{"formula": "hexagonal AgAlO2", "sg": "P6_3/mmc", "case": "+1.2% shear strain between [11-20] and [1-100]", "xc": "PBEsol", "strain energy [meV per atom]": 0.533, "shear component of the stress tensor [GPa]": 1.282}
{"formula": "CuAu-ordered GaP0.5As0.5", "xc": "GFN1-xTB (tight binding)", "mean atomic volume [Å³ per atom]": 23.2}
{"formula": "Fe5AlSi4", "sg": "P4/mmm", "xc": "HSE06", "computed band gap [eV]": 0.00}
{"formula": "orthorhombic C4H9NO3", "sg": "P2_12_12_1", "observed": "formation enthalpy = -776.3 kJ/mol", "xc": "r2SCAN+D3(BJ)", "formation energy [eV/atom]": -0.56}
{"formula": "rhombohedral ordered In0.5Ga0.5P", "sg": "R3m", "case": "R3m order with 25% unlike pairs", "observed": "In0.5Ga0.5P (alloy, F-43m): band gap = 1.98 eV", "xc": "SCAN+rVV10", "computed band gap [eV]": 1.03}
{"formula": "rhombohedral FeNi", "sg": "R-3m", "observed": "Fe0.5Ni0.5 (alloy, Fm-3m): saturation moment per atom = 1.69 μB (experimental value quoted from Swartzendruber et al.)", "xc": "WC", "net magnetization [Bohr magnetons per atom]": 1.54}
{"formula": "monoclinic Cs4HfO4", "sg": "C2/m", "xc": "r2SCAN", "computed smallest direct gap [eV]": 1.014}
{"formula": "tetragonal Mn2Fe3Ni2", "sg": "I4mm", "case": "-1% biaxial strain in the (110) plane", "xc": "PBEsol", "remark": "doubtful", "mean atomic volume [Å³ per atom]": 10.3}